4H-CGe, ε_biax = +2% in the (0001) plane
functional: MACE-MPA-0 (machine-learned potential)
remark: without LO-TO splitting
highest Γ-point phonon frequency: 673 1/cm

B1 CTa
functional: LDA
remark: without LO-TO splitting
highest Γ-point phonon frequency: 575 1/cm

CdGeO4Zn [#51]
functional: MACE-MPA-0+D3(BJ) (machine-learned potential)
remark: without LO-TO splitting
highest Γ-point phonon frequency: 720 1/cm

CaO4S [#216], uniaxial strain ε = +0.5% along [001]
functional: GGA-PBEsol
remark: doubtful: differences from other cells or methods may come from unequal k-meshes, smearings or other settings; without LO-TO splitting
highest Γ-point phonon frequency: 1082 1/cm
lab value: unstrained CaO4S (Cmcm): highest zone-centre phonon 1160 cm⁻¹ (Raman)

SrCaPI [P4/mmm]
functional: GGA-PBEsol
remark: without LO-TO splitting
highest Γ-point phonon frequency: 207 1/cm

B2InN3 [#36], ε_biax = -0.75% in the (100) plane
functional: PET-OMAD-S (machine-learned potential)
remark: without LO-TO splitting
highest Γ-point phonon frequency: 1048 1/cm

cubic PbTiO3 [Pm-3m], at 12 GPa
functional: PET-OMat-S (machine-learned potential)
remark: without LO-TO splitting
highest Γ-point phonon frequency: 528 1/cm
lab value: PbTiO3 (tetragonal, P4mm) at ambient pressure: highest zone-centre phonon 794 cm⁻¹ (single crystal, A1(LO3) mode, Raman)

AgGa [#221], cell parameters taken from IrGa
functional: WC
remark: without LO-TO splitting
highest Γ-point phonon frequency: 194 1/cm

Ba2S6SbTi [#164]
functional: PET-OMAD-S (machine-learned potential)
remark: without LO-TO splitting
highest Γ-point phonon frequency: 339 1/cm

CoNiRu [#44]
functional: PET-OMat-S (machine-learned potential)
remark: without LO-TO splitting
highest Γ-point phonon frequency: 266 1/cm

MnLi [Pm-3m], on the lattice of MnV
functional: GGA-PBE
remark: without LO-TO splitting
highest Γ-point phonon frequency: 477 1/cm

MoSTe [#160], ε_biax = +2.4% in the (0001) plane
functional: r2SCAN+rVV10
remark: without LO-TO splitting
highest Γ-point phonon frequency: 403 1/cm

Se2Si [#152], ε_biax = +0.5% in the (0001) plane
functional: PET-OMat-S+D3(BJ) (machine-learned potential)
remark: without LO-TO splitting
highest Γ-point phonon frequency: 430 1/cm
lab value: unstrained Se2Si (bulk chain structure of edge-sharing tetrahedra, Ibam): highest zone-centre phonon 515 cm⁻¹ (Raman)

β-GaS
functional: PBE+D3(BJ)
remark: without LO-TO splitting
highest Γ-point phonon frequency: 359 1/cm
lab value: highest zone-centre phonon 359 cm⁻¹ (layered hexagonal, Raman spectroscopy)

ordered Ga0.5In0.25Al0.25Sb [#156]
functional: GGA-PBEsol
remark: without LO-TO splitting
highest Γ-point phonon frequency: 311 1/cm

cubic O3SnSr
functional: GGA-PBEsol
remark: without LO-TO splitting
highest Γ-point phonon frequency: 691 1/cm

Sb2Te3, freestanding sheet, isotropic in-plane strain of +1.5%
functional: GGA-PBE
remark: without LO-TO splitting
highest Γ-point phonon frequency: 164 1/cm

hexagonal-diamond Ge, [11-20], [0001] shear strain component = +1.2%
functional: GGA-PBEsol
remark: without LO-TO splitting
highest Γ-point phonon frequency: 288 1/cm
lab value: unstrained Ge (4-layer polytype, P63/mmc): highest zone-centre phonon 299 cm⁻¹ (powder, Raman)

Al3As2Sb [#156]
functional: PET-OMat-S (machine-learned potential)
remark: without LO-TO splitting
highest Γ-point phonon frequency: 356 1/cm

α-Sn [#227]
functional: GFN1-xTB (tight binding)
remark: without LO-TO splitting
highest Γ-point phonon frequency: 213 1/cm
lab value: Sn (diamond cubic (alpha-Sn), Fd-3m): highest zone-centre phonon 198 cm⁻¹ (film, 300 K, Raman spectroscopy)

AgLaO6V2 [#123]
functional: MACE-MPA-0 (machine-learned potential)
remark: without LO-TO splitting
highest Γ-point phonon frequency: 455 1/cm

YBiSc8Ga2N12 [C2/m]
functional: PET-OMat-S (machine-learned potential)
remark: without LO-TO splitting
highest Γ-point phonon frequency: 641 1/cm

AsLi3 [#225]
functional: revPBE+D3(BJ)
remark: without LO-TO splitting
highest Γ-point phonon frequency: 450 1/cm

ordered In0.625Ga0.375Te [#5]
functional: PET-OMAD-S (machine-learned potential)
remark: without LO-TO splitting
highest Γ-point phonon frequency: 203 1/cm